| formula | space group | case | method | largest atomic spin magnetic moment [μB] | experimental value |
|---|---|---|---|---|---|
| silver chromium disulfide | R3m | +0.75% uniaxial strain parallel to [1-100] | GGA-PBE | 3.223 | unstrained AgCrS2 (R3m): ordered moment = 2.66 μB (for Cr, 1.5 K, neutron powder diffraction) |